Calculated properties

Within PET-OMat-S (machine-learned potential), Ta₃MoW₂N₆ [P3] is found to have a heat of formation of -0.78 eV/atom.
Within PBE0@PBE, the Ga₂Al₃As₅ (100) surface [Imm2] (6.1 Å thin film) is found to have an ionization potential (IP) of 5.98 eV.
Cd₄Zn₂SeSTe₄ [C2] was studied in PBE+D3+U (remark: doubtful: it includes the strain energy of another functional's geometry), where its excess enthalpy over a mechanical mixture of Imm2 Cd₂ZnSTe₂ and Imm2 Cd₂ZnSeTe₂ equals -0.624 meV atom⁻¹.
The P_Se defect (site 2 of 3) in ZnCr₂O₂Se₂ [Cm] (1 in every 8 substituted) was studied in DFT-r2SCAN (remark: doubtful: it includes the strain energy of another functional's geometry), where its energy of substitution equals 1.54 eV.
Bi₂VSbO₈ [P-1] was studied in DFT-PBE (remark: doubtful: the cell and its end members may not have kept one structure), where its excess enthalpy over a mechanical mixture of C2/c BiSbO₄ and C2/c BiVO₄ equals 8.789 meV atom⁻¹.
Within PET-MAD-S 1.6 (machine-learned potential), In₆P₂As₃Sb [Cm] is found to have a heat of formation of -0.33 eV/atom.
Within DFT-PBE, the (010) surface of Ta2WMo3 [Amm2] (6.9 Å film) is found to have an E_vac − EF of 4.74 eV.
Si₇Sb [R3m] (closely spaced impurity pair) was studied in MACE-MPA-0 (machine-learned potential), where its binding energy Eb of the defect pair (negative for attraction) equals 0.154 eV.
The Cd_Pb defect in antiperovskite Ca₃PbO [Pm-3m] (1 in every 8 substituted) was studied in BLYP (remark: doubtful: it includes the strain energy of another functional's geometry), where its energy of substitution equals 1.18 eV.
Within PET-MAD-S 1.6 (machine-learned potential), the neutral S_Se defect in CuAlSSe [Cm] (-2.25% biaxial strain in the (11-20) plane of the ordered structure, 36-atom supercell, referenced to the pure elements) is found to have an energy of formation of -0.32 eV.
Within DFT-r2SCAN, Sn₂GeSiO₈ [C2/m] is found to have a calculated E_gap of 1.80 eV.
Within DFT-PBEsol, ilmenite-type zinc metastannate [R-3] is found to have an atomic volume of 11.4 Å^3/atom.
Within PBE+D3, a neutral Al interstitial in Al2TeSe [R3m] (28-atom cell, from the pure elements) (remark: doubtful: it includes the strain energy of another functional's geometry) is found to have an energy of formation of 2.02 eV.
Within DFT-r2SCAN, the 2H-silicon carbide (11-20) surface (7.7 Å layer with hydrogen surface passivation) is found to have an ionization potential (IP) of 5.34 eV.
The (010) surface of TaWO4 [Cmmm] (10.6 Å film) was studied in DFT-PBEsol, where its calculated E_gap equals 0.00 eV.
Within DFT-HSE06, a 2D sheet of BiNbS₂Se₂ [Pm] (3 layers thick) (remark: doubtful) is found to have a CBM depth below vacuum of 5.15 eV.
Within PET-MAD-S 1.6 (machine-learned potential), Ti₄CN [I-4m2] is found to have an atomic volume of 12.9 Å^3/atom.
Ga3As2Sb [Imm2] was studied in DFT-PBEsol, where its lattice constant a equals 4.130 Å, its unit cell dimension b equals 12.37 Å and its c-axis lattice parameter equals 5.819 Å.
Within MACE-MPA-0 (machine-learned potential), InAlBAs3 [P3m1] is found to have an elastic tensor component C44 of 22.41 GPa.
Within DFT-r2SCAN, the Al₅P₃As₂ (100) surface [Imm2] (5.9 Å thin film) (remark: doubtful: it includes the strain energy of another functional's geometry) is found to have a surface formation energy of 1.02 J m-2.
A neutral S-on-Se antisite (site 2 of 3) in Ga4Se3S [P3m1] (32-atom cell, from the pure elements) was studied in SevenNet-0+D3(BJ) (machine-learned potential), where its energy of formation equals -0.29 eV.
Pb7S6Se [C2/m] was studied in HSE06@PBE, where its calculated E_gap equals 0.78 eV.
The neutral V_Ru defect (site 4 of 4) in MoRu₇ [Cmm2] (cell size N_atoms = 32) was studied in DFT-r2SCAN, where its density of states N(E) averaged over approximately EF ± 0.4 eV equals 0.907 states/eV per atom.
Within DFT-PBEsol, the Sc₂InN₃ (100) surface [C2/m] (4.8 Å thin film) is found to have an E_vac − EF of 4.16 eV.
Nb₆Fe₇ [R-3m] was studied in SevenNet-l3i5 (machine-learned potential), where its atomic volume equals 14.2 Å^3/atom.
Within DFT-PBEsol, Ga substituting for Sn in KLiSnN2 [P-4m2] (1 in 6) is found to have a lattice constant a of 3.672 Å, a c-axis lattice parameter of 6.197 Å, a mean distance between the dopant and its 4 nearest neighbours of 2.006 Å and a change in cell volume per atom of -1.665 %.
zinc-blende SiGe [F-43m] was studied in rSCAN, where its modulus of rigidity (Hill average) equals 63.58 GPa, its VRH-averaged elastic modulus E equals 152.8 GPa, its enthalpy of mixing ΔH_mix with respect to pure Fd-3m silicon and Fd-3m germanium equals 24.29 meV atom⁻¹, its ν (Hill average) equals 0.202, its longitudinal sound velocity vl (polycrystalline) equals 6.603 km/s and its vt (polycrystal) equals 4.036 km/s.
The As_Te defect (3-fold site) in ReSnS₂Te₂ [Imm2] (with 25% arsenic) was studied in DFT-PBE, where its density of states N(E) averaged over approximately EF ± 0.4 eV equals 0.376 states/eV per atom.
Within TPSS, the neutral V_C defect (next to 4 C) in SiC₃ [R3m] (biaxial ε∥ = -0.75% in (0001) ({111} in cubic indices), 28 atoms/cell) is found to have a net spin magnetic moment per cell of 2 Bohr magnetons and a largest on-site spin moment of 0.309 Bohr magnetons.
Within DFT-PBEsol, the AuCu3-type ScIn₃ (111) surface [Pm-3m] (7.7 Å thin film) is found to have a density of states N(E) averaged over approximately EF ± 0.2 eV of 0.674 states/eV per atom.
Within PET-OMAD-S (machine-learned potential), PdS2 [Pbca] is found to have an atomic volume of 18.6 Å^3/atom. When it is measured, the volume is 18.99 Å³/atom (diffraction).
Within DFT (LDA), a (110)-cut slab of PdHg (film thickness ~11 Å) is found to have a density of states N(E) averaged over approximately EF ± 0.2 eV of 0.352 states/eV per atom.